[r²SCAN] wolframite-type MgWO4 (P2/c): unit-cell parameter a = 4.685 angstrom, lattice parameter b = 5.687 angstrom, c = 4.923 angstrom, volumetric mass density = 6.892 g/cm³, mean distance to the closest neighbouring atom = 1.871 angstrom, conventional unit cell angle β = 90.51 °; vs observed: a = 4.689, b = 5.675, c = 4.929 Å (on the paper's own axes), density 6.89 g/cm³
[MACE-MPA-0 (machine-learned potential)] cubic La₄O (#221): heat of formation = -1.18 eV/atom
[RPA@r2SCAN] tetragonal Cd₂PbS₂Te (#119): heat of formation = -0.55 eV/atom
[HSE] monoclinic K₂NaInI₄ (#10), uniaxially strained by -0.75% along [010]: calculated lowest direct bandgap = 3.593 eV
[LDA] tetragonal Cs₂LiAuF₆ (#139): average volume per atom = 15.8 Å³/atom
[SOGGA] trigonal ordered In₀.₅Al₀.₅P₀.₂₅Sb₀.₇₅ (#156): average volume per atom = 29.2 Å³/atom
[r²SCAN] monoclinic BeMg₃SeTe₂S (#8) (remark: doubtful: the cell and its end members may not have kept one structure): energy relative to the composition-weighted average of BeMg₃SeTe₃ and BeMg₃SeS₃ in their Cm forms = 89.57 meV atom⁻¹
[AM05] Ruddlesden-Popper Ba₂RuO₄: N(E) within ~0.2 eV of EF = 0.562 states/eV per atom
[GGA-PBEsol] tetragonal AgIn₃P₂Se₂ (#115): incompressibility = 60 GPa
[HSE06+D3(BJ)] InGeBiS (P3m1): average volume per atom = 27.5 Å³/atom
[r2SCAN+rVV10] hexagonal Re₉C₂N (#189) (remark: doubtful: it includes the strain energy of another functional's geometry): heat of formation = -0.10 eV/atom
[HSE12s] monoclinic ordered Ga₀.₂₅Al₀.₇₅P₀.₂₅Sb₀.₇₅ (#8): electron effective mass m* = 0.13 m0
[HSE] monoclinic SrCa₅S₆ (#12): calculated band gap = 3.44 eV
[GGA-PBEsol] orthorhombic WRhPt (#44): electron-phonon resistivity at 300 K = 11.4 μΩ cm
[HSE] tetragonal La₄CuZn (#123) (remark: without LO-TO splitting): highest optical phonon frequency at Γ = 125 cm⁻¹
[PET-MAD-S 1.6 (machine-learned potential)] tetragonal CaLa₂SbN (#123): lowest ω_opt(Γ) (< 0 if imaginary) = 83.53 cm⁻¹